{"formula": "Ta4NbW", "sg": "Amm2", "xc": "PET-OMAD-S (machine-learned potential)", "VRH shear modulus G [GPa]": 35.95, "VRH Young's modulus [GPa]": 101.3, "largest normal-mode wavenumber at the simulation cell's Brillouin-zone center [cm^-1]": 203.9, "energy relative to the composition-weighted average of Nb5W and Ta5W in their Cmmm forms [meV per atom]": -1.010, "Poisson's ratio (Hill)": 0.408, "polycrystalline longitudinal elastic wave velocity v_l [km/s]": 3.804}
{"formula": "trigonal As2Au2CaLa", "sg": "P-3m1", "xc": "SevenNet-0 (machine-learned potential)", "VRH shear modulus G [GPa]": 16.95, "VRH Young's modulus [GPa]": 47.05, "C11 [GPa]": 117.6, "C12 [GPa]": 87.33, "C13 [GPa]": 45.12, "C33 [GPa]": 76.70}
{"formula": "FeRu2Co3Ga6", "sg": "C2/m", "xc": "PBEsol", "VRH shear modulus G [GPa]": 102.1, "VRH Young's modulus [GPa]": 263.7, "largest normal-mode wavenumber at the simulation cell's Brillouin-zone center [cm^-1]": 299.1, "energy relative to the composition-weighted average of FeCoGa2 and RuCoGa2 in their P4/mmm forms [meV per atom]": 6.808, "Poisson's ratio (Hill)": 0.291, "polycrystalline longitudinal elastic wave velocity v_l [km/s]": 5.977}
{"formula": "HfZrMoN3", "sg": "P63mc", "xc": "PET-OMat-S (machine-learned potential)", "VRH shear modulus G [GPa]": 115.6, "VRH Young's modulus [GPa]": 302.0, "C11 [GPa]": 416.0, "C12 [GPa]": 161.2, "C13 [GPa]": 193.1, "C33 [GPa]": 413.9}
{"formula": "rhombohedral F6SbSc", "sg": "R-3", "xc": "PET-MAD-S 1.6+D3(BJ) (machine-learned potential)", "remark": "doubtful: it relaxed to a cell whose proportions differ from the given one's by over 8%", "VRH shear modulus G [GPa]": 16.78, "VRH Young's modulus [GPa]": 38.77, "C11 [GPa]": 33.92, "C12 [GPa]": -2.83, "C13 [GPa]": 21.69, "C33 [GPa]": 59.47}
{"formula": "V2Ir3Ga", "sg": "P4/mmm", "xc": "MACE-MPA-0 (machine-learned potential)", "VRH shear modulus G [GPa]": 96.49, "VRH Young's modulus [GPa]": 256.3, "C11 [GPa]": 449.6, "C12 [GPa]": 125.5, "C13 [GPa]": 194.7, "C33 [GPa]": 319.6}
{"formula": "chalcopyrite AGSe", "measured": "C11 80.1 GPa (inelastic neutron scattering), C12 51.6 GPa (inelastic neutron scattering), C13 52.6 GPa (inelastic neutron scattering), C33 70.7 GPa (inelastic neutron scattering)", "xc": "PBEsol", "VRH shear modulus G [GPa]": 18.55, "VRH Young's modulus [GPa]": 50.50, "C11 [GPa]": 79.06, "C12 [GPa]": 53.80, "C13 [GPa]": 52.13, "C33 [GPa]": 70.97}
{"formula": "Ca6HfSe8", "sg": "Fm-3m", "xc": "MACE-MPA-0 (machine-learned potential)", "VRH shear modulus G [GPa]": 28.00, "VRH Young's modulus [GPa]": 68.76, "C11 [GPa]": 88.76, "C12 [GPa]": 18.74, "C44 [GPa]": 24.11, "largest normal-mode wavenumber at the simulation cell's Brillouin-zone center [cm^-1]": 247.8}